Simulation summary

According to r2SCAN + SOC, electrons in TiSnO4 in I-4m2 has a thermopower at 300 K for a doping level of 1e+18 cm⁻³ of -605 uV/K, a thermopower at 300 K for a doping level of 1e+19 cm⁻³ of -407 uV/K, a thermopower at 300 K for a doping level of 1e+20 cm⁻³ of -209 uV/K and a thermopower at 300 K for a doping level of 1e+21 cm⁻³ of -43 uV/K. At the DFT-r2SCAN level, Cu$_3$F$_7$Na in C2/c shows a Na phonon band center of 158 1/cm, a Cu phonon band center of 216 1/cm and a F phonon band center of 290 1/cm. According to r2SCAN+rVV10, SrSnOSe in Pnma (remark: without LO-TO splitting) has an ω$_{max}$(Γ) of 581 1/cm. According to DFT-HSE06, O$_4$PbTi in I4$_1$md has a high-frequency relative permittivity of 5.81, an index of refraction (n) of 2.41, a linear birefringence of 0.221, a R (below E$_g$) of 0.171 and an electronic part of the polarisability (α$_{el}$) of 10.7 Å³ per formula unit. At the HSE06 + SOC level, positive charge carriers (holes) in O$_{26}$Si$_4$Sr$_3$Ta$_6$ in P-62m (remark: The holes are so heavy that they may hop rather than move in bands, which the calculation assumes) shows a thermopower at 600 K for a doping level of 1e+18 cm⁻³ of 802 uV/K, a thermopower at 600 K for a doping level of 1e+19 cm⁻³ of 604 uV/K, a thermopower at 600 K for a doping level of 1e+20 cm⁻³ of 405 uV/K and a thermopower at 600 K for a doping level of 1e+21 cm⁻³ of 200 uV/K. At the DFT-r2SCAN level, Ga$_4$O$_7$Sr in C2/c shows a maximum phonon frequency of 854 1/cm, a highest LO phonon frequency at Γ of 854 1/cm, an average phonon frequency ⟨ω⟩ of 365 1/cm, a Debye temperature from the mean lattice vibrational frequency of 700 K, a maximum phonon gap of 63 1/cm and a ZPE of 67.8 meV/atom. At the DFT-r2SCAN level, RbBe2PH2 in Cmcm shows a u$_{rms}$(P) along a at 298 K of 0.129 angstrom, a root mean square displacement (RMSD) of P along the crystallographic b axis at 298 K of 0.106 angstrom, a u$_{rms}$,∥c(P, 298 K) of 0.105 angstrom, a u$_{rms}$(H) along a at 298 K of 0.164 angstrom, a root mean square displacement (RMSD) of H along the crystallographic b axis at 298 K of 0.199 angstrom and a u$_{rms}$,∥c(H, 298 K) of 0.146 angstrom. According to DFT-r2SCAN, RhScTe in F-43m (remark: signs depend on the cell's orientation) has an electronic contribution to the electro-optic coefficient r41 of 7.71 pm/V. According to DFT-r2SCAN, CaO$_6$Sr$_5$ in C2/m has a most intense Raman peak of 358 1/cm, an area fraction of the most intense Raman line in per cent of 23, a Raman scattering efficiency of the most intense mode of 0.67 ×10⁻⁹ per cm per sr, a total Raman scattering efficiency of 2.9 ×10⁻⁹ per cm per sr and an orientationally averaged clamped-ion permittivity of 3.52. According to r2SCAN+U, Cu$_2$NiO$_5$Si in C2/m has a u$_{rms}$(Cu) along a at 298 K of 0.081 angstrom, a root mean square displacement (RMSD) of Cu along the crystallographic b axis at 298 K of 0.101 angstrom, a u$_{rms}$,∥c(Cu, 298 K) of 0.064 angstrom, a u$_{rms}$(Ni) along a at 298 K of 0.071 angstrom, a root mean square displacement (RMSD) of Ni along the crystallographic b axis at 298 K of 0.068 angstrom and a u$_{rms}$,∥c(Ni, 298 K) of 0.077 angstrom. According to DFT-r2SCAN, the S 2p XPS peak of β-SV$_3$ (reference: 2H-TaS2, in space group 194) has a BE relative to E$_F$ of 164.04 eV, a chemical shift of the core level of 3.23 eV, a ΔBE (initial-state contribution) of 3.00 eV and a final-state contribution to the core-level shift of 0.23 eV. At the r2SCAN + SOC level, Ag$_2$BaS$_4$Sn in I222 (remark: The undoped crystal's own electrons and holes change the coefficient by 10 μV/K or more up to 10¹⁸ per cm³ at 900 K, and the second set's often at heavier doping and lower temperature too. Those values hang on the gap, and on giving electrons and holes the same relaxation time. r2SCAN usually makes a gap too narrow. HSE06 gives these bands a gap of 1.38 eV) shows an a-axis electrical conductivity per relaxation time σ/τ of the undoped material at 600 K of 0.0013 ×10¹⁸ per Ω m s, an a-axis electrical conductivity per relaxation time σ/τ of the undoped material at 900 K of 0.032 ×10¹⁸ per Ω m s, an intrinsic electrical conductivity in the b direction divided by the relaxation time at 600 K of 0.0011 ×10¹⁸ per Ω m s, an intrinsic electrical conductivity in the b direction divided by the relaxation time at 900 K of 0.027 ×10¹⁸ per Ω m s, a relaxation-time-normalized electrical conductivity of the undoped crystal parallel to the c axis at 600 K of 0.00065 ×10¹⁸ per Ω m s and a relaxation-time-normalized electrical conductivity of the undoped crystal parallel to the c axis at 900 K of 0.016 ×10¹⁸ per Ω m s. At the DFT-r2SCAN level, CuFeSe2 in P-42m shows an rms atomic displacement of copper per Cartesian direction at 0 K of 0.052 angstrom, an rms atomic displacement of iron per Cartesian direction at 0 K of 0.047 angstrom and an rms atomic displacement of selenium per Cartesian direction at 0 K of 0.044 angstrom. According to DFT-r2SCAN, MnN$_3$Sr$_2$ in Cmce has a vibrational contribution to the free energy at 50 K of 60 meV/atom, a vibrational contribution to the free energy at 100 K of 57 meV/atom, a vibrational contribution to the free energy at 200 K of 46 meV/atom, a vibrational contribution to the free energy at 298 K of 26 meV/atom, a vibrational contribution to the free energy at 600 K of -73 meV/atom and a vibrational contribution to the free energy at 1000 K of -259 meV/atom. At the r2SCAN + SOC level, Ca6Te5Se in C2/m shows a largest principal value of the undoped σ/τ tensor at 900 K of 0.00023 ×10¹⁸ per Ω m s, an undoped conductivity-to-relaxation-time ratio in the second most conductive principal direction at 900 K of 0.00023 ×10¹⁸ per Ω m s and an undoped electrical conductivity over relaxation time along the third principal axis at 900 K of 0.00022 ×10¹⁸ per Ω m s. At the HSE06 + SOC level, positive charge carriers (holes) in BCoW in Pnma shows a thermopower at 900 K for a doping level of 1e+18 cm⁻³ of -8 uV/K, a thermopower at 900 K for a doping level of 1e+19 cm⁻³ of -8 uV/K, a thermopower at 900 K for a doping level of 1e+20 cm⁻³ of -7 uV/K and a thermopower at 900 K for a doping level of 1e+21 cm⁻³ of 3 uV/K. According to HSE06 + SOC, holes in MgTiTeO6 in P-31c has a thermopower at 300 K for a doping level of 1e+18 cm⁻³ of 785 uV/K, a thermopower at 300 K for a doping level of 1e+19 cm⁻³ of 587 uV/K, a thermopower at 300 K for a doping level of 1e+20 cm⁻³ of 389 uV/K and a thermopower at 300 K for a doping level of 1e+21 cm⁻³ of 202 uV/K. At the DFT-r2SCAN level, BaBeF$_4$ in Pnma shows a vibrational contribution to the free energy at 50 K of 61 meV/atom, a vibrational contribution to the free energy at 100 K of 58 meV/atom, a vibrational contribution to the free energy at 200 K of 43 meV/atom, a vibrational contribution to the free energy at 298 K of 21 meV/atom, a vibrational contribution to the free energy at 600 K of -84 meV/atom and a vibrational contribution to the free energy at 1000 K of -279 meV/atom. According to DFT-r2SCAN, LaO$_2$TeY in I4mm has a static relative permittivity of 22.1. At the DFT-HSE06 level, F$_2$O$_2$W in Pmc2$_1$ shows a high-frequency relative permittivity of 2.53, an index of refraction (n) of 1.59, a linear birefringence of 0.329, a R (below E$_g$) of 0.052 and an electronic part of the polarisability (α$_{el}$) of 7.75 Å³ per formula unit. At the r2SCAN+rVV10 level, As$_4$MgSn$_2$Zn in I-4 (at a temperature of 300 K) shows a frequency ω at which the normalized cumulative κ$_L$ reaches 50% of 37 1/cm and a frequency ω at which the normalized cumulative κ$_L$ reaches 90% of 83 1/cm. At the DFT-r2SCAN level, FeAsP in Pmn21 (at 600 K) shows a frequency ω at which the normalized cumulative κ$_L$ reaches 50% of 133 1/cm and a frequency ω at which the normalized cumulative κ$_L$ reaches 90% of 273 1/cm. According to r2SCAN + SOC, electrons in HfOSe in P213 has a thermopower at 300 K for a doping level of 1e+18 cm⁻³ of -586 uV/K, a thermopower at 300 K for a doping level of 1e+19 cm⁻³ of -389 uV/K, a thermopower at 300 K for a doping level of 1e+20 cm⁻³ of -207 uV/K and a thermopower at 300 K for a doping level of 1e+21 cm⁻³ of -91 uV/K. According to r2SCAN+rVV10 and r2SCAN, Pb3SnTe4 in P4/mmm has an orientationally averaged clamped-ion permittivity of 28.24. Measurements on Sn0.25Pb0.75Te (alloy, Fm-3m) find an electronic permittivity of 38 (film, 300 K, infrared reflectivity).